Simulation summary

[MS2] MoSeTe (R3m): calculated electronic band gap = 0.79 eV
[PW91] rhombohedral GeSb2Te4 (#166), (10-11)-oriented surface, 3.7 Å film: calculated electronic band gap = 0.00 eV
[HSE06@PBE] In2TeSe (R3m), sheet, 2 layers: calculated electronic band gap = 1.36 eV
[r2SCAN] K2WBrCl5 (I4mm): calculated electronic band gap = 0.00 eV
[HSE06] hexagonal KHgSb (#187): calculated electronic band gap = 0.00 eV [expt.: KHgSb (P63/mmc): band gap = 0.2 eV (roughly, an indirect gap, at 10 K, by angle-resolved photoemission, on a single crystal)]
[PBEsol] rhombohedral ordered Ga0.5Al0.5 (#166), (10-10)-oriented surface, 10.0 Å film: calculated electronic band gap = 0.00 eV
[PBE0@PBE] monoclinic HfPtS2Se2 (#6): calculated electronic band gap = 1.76 eV
[BLYP] 2H-WS2 (#194), free-standing 2D crystal, 3 layers: calculated electronic band gap = 1.26 eV [expt.: WS2 (P63/mmc): optical gap = 2.01 eV (nanostructure, 1 layer, photoluminescence)]
[RPBE] hexagonal CsCdBr3 (#194), (10-10)-oriented surface, 19.8 Å film: calculated electronic band gap = 3.19 eV [expt.: bulk CsCdBr3 (P63/mmc): optical gap = 4.1 eV (experimental value quoted from earlier work)]
[HSE06] ScCu2GaO4 (P-3m1), (11-20) surface, 7.7 Å film: calculated electronic band gap = 2.31 eV
[HSE06@PBE] ferroelectric LiNbO3 (R3c): calculated electronic band gap = 5.45 eV [expt.: band gap = 4.0 eV (approximate value)]
[WC] MgO: calculated electronic band gap = 4.43 eV [expt.: band gap = 7.8 eV (magnesia)]
[HSE06@PBE] CdCl2 (R-3m): calculated electronic band gap = 4.77 eV [expt.: band gap = 6.4 eV (single crystal, near-normal-incidence reflectance)]
[r2SCAN] trigonal GeSi3C3Sn (#156), (11-20)-oriented surface, 8.3 Å film: calculated electronic band gap = 0.35 eV
[PBEsol] rhombohedral Al3InAsSb3 (#160), (11-20)-oriented surface, 4.3 Å film: calculated electronic band gap = 0.84 eV
[HSE06] tetragonal ordered Sc0.5In0.5N (#123), (110)-oriented surface, 9.1 Å film: calculated electronic band gap = 0.98 eV
[HSE06@PBE] rhombohedral KLuF4 (#166): calculated electronic band gap = 9.38 eV
[HSEsol] Cu2O (Pn-3m): calculated electronic band gap = 2.11 eV [expt.: band gap = 2.17 eV (cuprite)]
[PBE] tetragonal Ca2CuO2Cl2 (#139), (100)-oriented surface, 7.7 Å film: calculated electronic band gap = 0.00 eV [expt.: bulk Ca2CuO2Cl2 (I4/mmm): band gap = 2.0 eV (single crystal, 77 K, scanning tunnelling spectroscopy)]
[HSEsol] rutile TiO2, (100)-oriented surface, 6.9 Å film: calculated electronic band gap = 3.71 eV [expt.: bulk TiO2 (rutile, P42/mnm): band gap = 3.03 eV]
[r2SCAN] SnGe4STe4 (R3m), (11-20) surface, 8.4 Å film: calculated electronic band gap = 0.80 eV
[HSE06@PBE] monoclinic SnSSe (#8), free-standing 2D crystal, 2 layers: calculated electronic band gap = 1.50 eV [expt.: SnSSe (alloy, P-3m1): band gap = 1.59 eV (nanostructure, diffuse reflectance)]
[r2SCAN] β-Sn3N4, (0001)-oriented surface, 8.7 Å film: calculated electronic band gap = 0.15 eV [expt.: bulk Sn3N4 (Fd-3m): band gap = 1.6 eV (powder, soft X-ray absorption and emission spectroscopy)]
[PBE+D4] trigonal Bi6Te5Se (#156) (remark: doubtful: the gap is so narrow that the bands may be crossed or inverted): calculated electronic band gap = 0.10 eV
[revPBE] trigonal InGaNAs (#156), (11-20)-oriented surface, 3.7 Å film: calculated electronic band gap = 1.51 eV
[HSE03] monoclinic AlGa2B3N6 (#8), (010)-oriented surface, 8.6 Å film (remark: doubtful: the cells may differ in a second way, such as a distortion that only some of them made, so their differences needn't come from the stated change): calculated electronic band gap = 3.09 eV
[HSE06@PBE] SnGeSSe (Pm): calculated electronic band gap = 1.31 eV
[HSE06] GaAl3PSb3 (Cm), (010) surface, 6.3 Å film (remark: doubtful: the step to a band edge, which was taken from another method's bands, may not hold here): calculated electronic band gap = 0.51 eV
[LDA] orthorhombic HfVO4 (#65), (100)-oriented surface, 13.1 Å film: calculated electronic band gap = 0.00 eV
[PBE] trigonal ordered Ge0.25Si0.75 (#156), (11-20)-oriented surface, 7.7 Å film, hydrogen-capped: calculated electronic band gap = 1.78 eV
[PBE] FeTi2P2Cl2 (Cm) (remark: doubtful): calculated electronic band gap = 0.00 eV
[r2SCAN] orthorhombic Nb2O5 (#59): calculated electronic band gap = 2.70 eV [expt.: Nb2O5 (phase not stated): band gap = 3.4 eV (approximate)]